Computed values

r2SCAN run on Cu3BO6 (Pnma) finished: bulk elastic modulus = 194 GPa
r2SCAN run on chromium vanadium oxide CrV2O7 (C2/c) finished: bulk elastic modulus = 155 GPa
r2SCAN run on Ti4MnInGaAl (Pmmm) finished: bulk elastic modulus = 103 GPa
r2SCAN run on YPdPt6Al4 (P-6m2) finished: bulk elastic modulus = 168 GPa
r2SCAN run on Co9H7 (P-31m) finished: bulk elastic modulus = 174 GPa
r2SCAN run on rhodium tin telluride Rh4SnTe3 (P63/mmc) finished: bulk elastic modulus = 138 GPa
r2SCAN run on Ca2Bi2(AsO4)(PO4)2Cl (P1) finished: bulk elastic modulus = 60 GPa
r2SCAN run on sodium mercury phosphide NaHgP (P63/mmc) finished: bulk elastic modulus = 38 GPa
r2SCAN+U run on iron vanadium oxide Fe2VO5 (Cc) finished: bulk elastic modulus = 197 GPa
r2SCAN+U run on CrVO4-type TiPO4 (Cmcm) finished: bulk elastic modulus = 106 GPa; vs experimental value: bulk modulus = 72 GPa (single crystal, room-temperature X-ray diffraction under pressure)
r2SCAN run on Mn2IrPd3Zn3 intermetallic (P-1) finished: bulk elastic modulus = 157 GPa
r2SCAN run on NbV2C2Se2 (P-3m1) finished: bulk elastic modulus = 67 GPa
r2SCAN+rVV10 run on CrTa18Nb4WS16 (Pm) finished: bulk elastic modulus = 131 GPa
r2SCAN+U run on magnesium nickel oxide Mg5Ni2O8 (I4/mmm) finished: bulk elastic modulus = 151 GPa
r2SCAN+rVV10 run on LiCdBi intermetallic (F-43m) finished: bulk elastic modulus = 39 GPa
PBEsol run on NbMn2C2 (P-3) finished: bulk elastic modulus = 256 GPa